Simulation summary

When In3Ga2Sb5 (R3m) (+1.5% biaxial strain in the (0001) plane) is calculated with DFT-PBEsol (remark: doubtful), the density of electronic states g(E) within roughly 0.2 eV on either side of the Fermi level is 0.041 states/eV per atom.
When AuIn4 (C2/m) is calculated with MS2, the density of electronic states g(E) within roughly 0.2 eV on either side of the Fermi level is 0.390 states/eV per atom.
When ordered NbAs0.25P0.75 (C2) (+3% [010] uniaxial strain, lateral dimensions fixed) is calculated with BLYP (remark: doubtful), the density of electronic states g(E) within roughly 0.2 eV on either side of the Fermi level is 0.185 states/eV per atom.
We ran DFT-PBE on MnCaN2 (P63/mmc) (ε_biax = +1% in the (11-20) plane) (remark: doubtful) and found that its density of electronic states g(E) within roughly 0.2 eV on either side of the Fermi level is 0.110 states/eV per atom and its spin polarization near EF is 29.24 %.
When RhCu2Al3 (Fmm2) (at 10 GPa) is calculated with RPBE, the density of electronic states g(E) within roughly 0.2 eV on either side of the Fermi level is 0.267 states/eV per atom.
When ordered Zr1.5Ti1.5Hg (R32) ((10-10) biaxial strain, ε∥ = +2%, ε⊥ = 0) is calculated with rSCAN, the density of electronic states g(E) within roughly 0.2 eV on either side of the Fermi level is 0.725 states/eV per atom.
When Ga2Y (P6/mmm) (+3% [0001] uniaxial strain, lateral dimensions fixed) is calculated with DFT-PBEsol, the density of electronic states g(E) within roughly 0.2 eV on either side of the Fermi level is 0.397 states/eV per atom, the avg. Fermi velocity vF is 6.541 10⁵ m/s and the strain-induced change in total energy is 5.572 meV atom⁻¹.
When PtCuOSe (R3m) (-1% biaxial strain in the (10-10) plane) is calculated with AM05, the density of electronic states g(E) within roughly 0.2 eV on either side of the Fermi level is 0.602 states/eV per atom.
When ordered In0.5Al0.5As (P-3m1) is calculated with DFT-PBEsol, the density of electronic states g(E) within roughly 0.2 eV on either side of the Fermi level is 0.372 states/eV per atom and the avg. Fermi velocity vF is 6.648 10⁵ m/s.
We ran DFT-r2SCAN on a freestanding sheet of WNbSe4 (biaxial strain ε∥ = +1%) and found that its density of electronic states g(E) within roughly 0.2 eV on either side of the Fermi level is 0.488 states/eV per atom.
When ordered PbSn0.5Ge0.5 (P-4m2) is calculated with rVV10, the density of electronic states g(E) within roughly 0.2 eV on either side of the Fermi level is 0.216 states/eV per atom and the avg. Fermi velocity vF is 6.982 10⁵ m/s.
When MnBaGe (P4/nmm) (ε_biax = -2.4% in the (001) plane) is calculated with DFT-PBE, the density of electronic states g(E) within roughly 0.2 eV on either side of the Fermi level is 0.589 states/eV per atom, the maximum local spin moment is 3.318 μ_B, the strain-induced change in total energy is 5.169 meV atom⁻¹ and the avg. in-plane stress (+ = tension) is -1.082 GPa. As measured, unstrained MnBaGe (P4/nmm) has an ordered moment of 3.7 μB (powder, for Mn, neutron diffraction).
When Cr3FeC4 (Pmmm) is calculated with DFT-PBE, the density of electronic states g(E) within roughly 0.2 eV on either side of the Fermi level is 0.748 states/eV per atom, the spin polarization near EF is -0.97 % and the maximum local spin moment is 1.599 μ_B.
When Pd5AuSn2 (Amm2) (at 4 GPa) is calculated with DFT-PBEsol, the density of electronic states g(E) within roughly 0.2 eV on either side of the Fermi level is 0.360 states/eV per atom.
When GaAu3 (Pm-3m) is calculated with DFT (LDA), the density of electronic states g(E) within roughly 0.2 eV on either side of the Fermi level is 0.355 states/eV per atom, the avg. Fermi velocity vF is 9.428 10⁵ m/s, the Hill shear modulus is 16.86 GPa, the Hill-averaged Young's modulus is 48.91 GPa, the elastic tensor component C11 is 174.8 GPa and the elastic tensor component C12 is 157.6 GPa.
We ran DFT (LDA) on PdCo4Fe5 (P4/mmm) and found that its density of electronic states g(E) within roughly 0.2 eV on either side of the Fermi level is 0.839 states/eV per atom, its spin polarization near EF is -60.61 % and its maximum local spin moment is 2.693 μ_B.
We ran DFT-PBEsol on Cr3Mo3Si2 (R32) (+3% [0001] uniaxial strain, lateral dimensions fixed) and found that its density of electronic states g(E) within roughly 0.2 eV on either side of the Fermi level is 0.666 states/eV per atom, its strain-induced change in total energy is 14.27 meV atom⁻¹ and its uniaxial tensile stress (negative in compression) is 11.97 GPa.
When W6Ta (C2/m) is calculated with DFT-PBE (remark: doubtful: the k-mesh, or the interpolation on it, may be too coarse), the density of electronic states g(E) within roughly 0.2 eV on either side of the Fermi level is 0.394 states/eV per atom.
We ran DFT-r2SCAN on Hf2TiVN4 (P4mm) (-2.4% uniaxial strain along [100]) and found that its density of electronic states g(E) within roughly 0.2 eV on either side of the Fermi level is 0.485 states/eV per atom, its strain-induced change in total energy is 8.969 meV atom⁻¹ and its uniaxial tensile stress (negative in compression) is -10.98 GPa.
We ran TPSS on In5N2P3 (Cm) and found that its density of electronic states g(E) within roughly 0.2 eV on either side of the Fermi level is 0.089 states/eV per atom.
When hcp Fe (P63/mmc) is calculated with PW91 (remark: doubtful), the density of electronic states g(E) within roughly 0.2 eV on either side of the Fermi level is 1.285 states/eV per atom and the avg. Fermi velocity vF is 3.561 10⁵ m/s.
When Fe2Co2Ni (R3m) is calculated with DFT (LDA), the density of electronic states g(E) within roughly 0.2 eV on either side of the Fermi level is 1.291 states/eV per atom, the spin polarization near EF is -22.40 % and the maximum local spin moment is 2.267 μ_B.
We ran DFT-PBEsol on InTiN2 (C2/m) (under uniaxial strain of -0.5% in the [010] direction) and found that its density of electronic states g(E) within roughly 0.2 eV on either side of the Fermi level is 0.408 states/eV per atom.
We ran SCAN on SnLiMg (F-43m) and found that its density of electronic states g(E) within roughly 0.2 eV on either side of the Fermi level is 0.406 states/eV per atom and its avg. Fermi velocity vF is 8.871 10⁵ m/s.
When MgCo4Ge (P-6m2) is calculated with DFT-PBE, the density of electronic states g(E) within roughly 0.2 eV on either side of the Fermi level is 1.685 states/eV per atom, the spin polarization near EF is -59.63 % and the maximum local spin moment is 1.355 μ_B.
We ran WC on ZrTaCN (P4/mmm) and found that its density of electronic states g(E) within roughly 0.2 eV on either side of the Fermi level is 0.322 states/eV per atom and its avg. Fermi velocity vF is 8.859 10⁵ m/s.
We ran DFT-PBE on Ti4BNS2 (P-3m1) (remark: doubtful) and found that its density of electronic states g(E) within roughly 0.2 eV on either side of the Fermi level is 0.198 states/eV per atom.
When MgSiP2 (R-3m) is calculated with DFT-PBE, the density of electronic states g(E) within roughly 0.2 eV on either side of the Fermi level is 0.380 states/eV per atom and the avg. Fermi velocity vF is 5.748 10⁵ m/s.
When Au (Im-3m) is calculated with DFT-PBEsol, the density of electronic states g(E) within roughly 0.2 eV on either side of the Fermi level is 0.282 states/eV per atom, the avg. Fermi velocity vF is 14.02 10⁵ m/s, the elastic tensor component C11 is 165.2 GPa, the elastic tensor component C12 is 175.1 GPa and the elastic tensor component C44 is 71.33 GPa.
We ran DFT-PBEsol on AgNiCu2 (F-43m) and found that its density of electronic states g(E) within roughly 0.2 eV on either side of the Fermi level is 0.470 states/eV per atom and its avg. Fermi velocity vF is 5.680 10⁵ m/s.
When WNbS3Se (P3m1) (ε_biax = +2.4% in the (0001) plane) is calculated with rev-vdW-DF2 (remark: doubtful: the average over energy may be far from the value at the Fermi level itself, and can even change the other way), the density of electronic states g(E) within roughly 0.2 eV on either side of the Fermi level is 0.475 states/eV per atom.
We ran DFT-r2SCAN on V (Im-3m) and found that its density of electronic states g(E) within roughly 0.2 eV on either side of the Fermi level is 1.645 states/eV per atom and its avg. Fermi velocity vF is 4.097 10⁵ m/s.